Simulation summary

r2SCAN meta-GGA predicts that the tetragonal Sc2TaPd9(001) surface (space group P4/mmm) has a surface energy γ of 1.81 J m⁻².
r2SCAN meta-GGA gives orthorhombic Ti2MoN4 (space group Cmmm) an average volume per atom of 10.6 Å³ per atom.
HSE06 hybrid DFT gives ZnB6N6 (space group P-1) a calculated E_g^dir of 0.54 eV.
a learned potential, on a structure that the potential relaxed and DFT didn't predicts that SrSc2Hf2N5 (space group P21/m) has an equilibrium volume V_0 from ML force field relaxation only (no DFT relaxation) of 12.41 Å³ per atom, a ΔE_f with both energy and relaxation from an ML potential instead of DFT of -1.801 eV per atom and a machine-learned force field energy above the hull of competing phases (MLFF-optimised geometry, not optimised by DFT) of 82 meV/atom.
r2SCAN+U predicts that tetragonal FeTi15O32 (space group I-4m2) has an incompressibility of 190 GPa.
r2SCAN meta-GGA gives orthorhombic MnOs2 (space group Cmcm) an average volume per atom of 13.5 Å³ per atom.
r2SCAN+rVV10 predicts that tetragonal BaMgSi (space group P4/nmm) has an average volume per atom of 28.0 Å³ per atom. In experiments on it, the volume is 27.88 Å³/atom (diffraction).
r2SCAN meta-GGA gives trigonal CaSO3 (calcium sulfite) (space group P-3) an average volume per atom of 13.7 Å³ per atom.